Computed values

Sr$_2$NH (strontium nitride hydride) (R3m) was studied in DFT (r2SCAN), where its calculated direct band gap equals 2.149 eV. Within hybrid DFT (HSE06), Br$_6$HgInRb (P312) is found to have a calculated direct band gap of 3.342 eV. Cu$_2$InLaO$_4$ (P$\bar{3}$m1) (in the unit cell of LaYCu$_2$O$_4$) was studied in DFT (r2SCAN), where its calculated direct band gap equals 0.700 eV. CsK2BiF6 (R3) (on the lattice of CsRb2BiF6) was studied in HISS+SOC, where its calculated direct band gap equals 6.304 eV. Within evGW0@r2SCAN, AlCOY (P6$_3$mc) is found to have a calculated direct band gap of 3.363 eV. LiMgP (F$\bar{4}$3m) (in the unit cell of LiMgAs) was studied in DFT (r2SCAN), where its calculated direct band gap equals 2.648 eV. Within DD-RSH-CAM, HgBr2 (P3m1) (on the lattice of CdBr2) is found to have a calculated direct band gap of 3.550 eV. Measurements on unstrained HgBr2 (Cmc21) find a band gap of 3.3 eV. Within revPBE0, Mg3BN3 (P4/mmm) (+3% biaxial strain in the (001) plane) is found to have a calculated direct band gap of 1.957 eV. Within QSGW, CsLiMgTe2 (I-4m2) is found to have a calculated direct band gap of 4.372 eV. Within SCAN+rVV10, CsF$_6$GaZn (P312) is found to have a calculated direct band gap of 5.626 eV. Within hybrid DFT (HSE06), ordered AlAs$_{0.75}$Sb$_{0.25}$ (Pmm2) (at a pressure of 6 GPa) is found to have a calculated direct band gap of 1.365 eV. As$_2$BiCd$_2$SbSn$_2$ (C2) (at a pressure of 0.5 GPa) was studied in HISS, where its calculated direct band gap equals 0.260 eV. ordered Mg$_{0.2}$Cd$_{0.4}$Hg$_{0.4}$Se (Imm2) was studied in hybrid DFT (HSE06), where its calculated direct band gap equals 1.001 eV. Within hybrid DFT (HSE06), AgAlSe$_4$Si (I$\bar{4}$) (uniaxial strain ε = +2% along [001]) is found to have a calculated direct band gap of 3.217 eV. Within MS-B86bl, K2Se (Pnma) is found to have a calculated direct band gap of 2.493 eV. Ga$_2$MgTe$_4$ (R$\bar{3}$m) was studied in HSE06+D3(BJ), where its calculated direct band gap equals 0.790 eV, its directional harmonic mean hole mass ⟨1/m$_h$*⟩⁻¹ equals 0.758 m_0, its VRH shear modulus G equals 19.69 GPa, its E$_{VRH}$ equals 50.04 GPa, its C11 equals 74.85 GPa and its C12 equals 30.57 GPa. Cu2CdSnSe3S (Cm) was studied in MS-PBEl (remark: doubtful: the gap is so narrow that the bands may be crossed or inverted), where its calculated direct band gap equals 0.025 eV. In4SnO8 (C2/m) (-1.6% uniaxial strain along [001]) was studied in hybrid DFT (HSE06), where its calculated direct band gap equals 2.761 eV. Within M06, magnesium metasilicate ilmenite (uniaxial strain ε = -1.5% along [1$\bar{1}$00]) is found to have a calculated direct band gap of 9.402 eV. Experiment gives unstrained MgSiO3 (enstatite, Pbca) a band gap of 8.8 eV (300 K, normal-incidence specular reflectance). Within hybrid DFT (HSE06), RbCdClBr2 (P21/m) (-1.5% biaxial strain in the (001) plane) is found to have a calculated direct band gap of 4.346 eV. Within GAM, Hf$_2$PtS$_2$Se$_4$ (P3m1) is found to have a calculated direct band gap of 1.032 eV. Within r2SCAN+D3(BJ), TiSn3S4Se4 (P3m1) is found to have a calculated direct band gap of 0.532 eV. Within M08-HX, AgBrO2Sr2 (R-3m) is found to have a calculated direct band gap of 6.456 eV. Within M05-2X, NaAuBaTeSe (P2) (-2.4% uniaxial strain along [010]) is found to have a calculated direct band gap of 5.460 eV.